First-principles data

monoclinic Ca2AlTaO6 in P21/c; HSE06+D3; electronic permittivity 3.81
perovskite KTaO3, using the r²SCAN-relaxed structure; r2SCAN with independent particles and G0W0's gap; electronic permittivity 4.31; vs experiment: electronic permittivity = 4.592
Sr3Ga3TaSi2O14 in P321; revPBE; electronic permittivity 3.40
chalcopyrite CdSiAs2; HSE06+D3; electronic permittivity 10.4; vs experiment: electronic permittivity = 11.6 (in the basal plane)
orthorhombic Li2GeO3 in Cmc21; HSE06; electronic permittivity 2.76
β-LiGaO2, r2SCAN-D4 optimized structure; r²SCAN; electronic permittivity 3.11; vs experiment: electronic permittivity = 2.9 (along b, spectroscopic ellipsometry)
monoclinic Eu2W3O12 in C2/c; HSE06+D3 (remark: D3 may have made this false); electronic permittivity 3.79
monoclinic Li3BO3 in P21/c; B3LYP; electronic permittivity 2.45
cristobalite-like BPO4, structure from r2SCAN with the rVV10 vdW correction; r²SCAN; electronic permittivity 2.56; vs experiment: electronic permittivity = 2.7 (tetragonal I-4, single crystal, in the basal plane, 300 K, FTIR reflectivity)
double perovskite Ba2MgWO6; PBEsol; electronic permittivity 4.62
RbTiO(AsO4) in Pna21, on the r2SCAN+rVV10 structure; r²SCAN; electronic permittivity 3.60
fergusonite LaNbO4 in C2/c; B3LYP; electronic permittivity 3.98
8H hexagonal perovskite LiBa4Ta3O12; r2SCAN0; electronic permittivity 3.95
rocksalt NaBr; r²SCAN; electronic permittivity 2.72; vs experiment: electronic permittivity = 2.6 (table mostly at 300 K)
chalcopyrite ZnSnP2 in I-42d; PBE+D3; electronic permittivity 12.1; vs experiment: electronic permittivity = 8.08 (chalcopyrite, 300 K)
rock-salt KCl in Fm-3m; BLYP; electronic permittivity 2.23; vs experiment: electronic permittivity = 2.15